Calculated properties

1. Bi2RbNaS4 (C2): PBEsol directional harmonic mean hole mass ⟨1/mh*⟩⁻¹ 1.401 m0, Hill shear modulus 9.79 GPa, Young's modulus (Voigt–Reuss–Hill average) 25.28 GPa, Poisson's ratio (Voigt–Reuss–Hill average) 0.291, polycrystalline P-wave velocity 2.615 km s⁻¹
2. In2LaO4I (P4/mmm): r2SCAN E_f -2.01 eV/atom
3. ZnAu2CaSr (Imm2): PBEsol E_f -0.60 eV/atom
4. Cu2Nb (I4/mmm): vdW-DF electronic density of states near the Fermi level (within about 0.2 eV) 0.824 states/eV per atom
5. hexagonal cadmium(II) selenide, -0.75% axial strain in the [11-20] direction: PBEsol minimum optical phonon frequency ω_min at the Γ point (imaginary modes negative) 32.66 cm⁻¹
6. CdAg2GeSeTe3 (Cm), +1% axial strain in the [100] direction: vdW-DF-C09 (remark: doubtful: the gap is so narrow that the bands may be crossed or inverted) theoretical minimum direct band gap 0.137 eV
7. Mg3ZnTe4 (P-43m), +3% biaxial strain in the (111) plane: r2SCAN theoretical minimum direct band gap 2.090 eV
8. ZnY2Sb (Amm2): r2SCAN-L electronic density of states near the Fermi level (within about 0.2 eV) 0.712 states/eV per atom, mean magnitude of the group velocity on the Fermi surface 3.257 10⁵ m/s
9. bismuth tungsten oxide (Bi2WO6) (Aea2), -1.5% axial strain in the [010] direction: r2SCAN volume per atom 13.8 Å³/atom [measured: unstrained Bi2WO6 (Pca21): volume = 13.53 Å³/atom (296 K, diffraction)]
10. Ga2PdRh3 (P-3m1): PET-OMat-S (machine-learned potential) bulk modulus 185 GPa
11. TlMoOCl4 (C2), ε_biax = -0.75% in the (100) plane: rVV10 (remark: without LO-TO splitting) highest optical phonon frequency at Γ 825 cm⁻¹
12. Cd2SeTe (P-4m2), -2.25% axial strain in the [001] direction: LDA theoretical energy gap 0.37 eV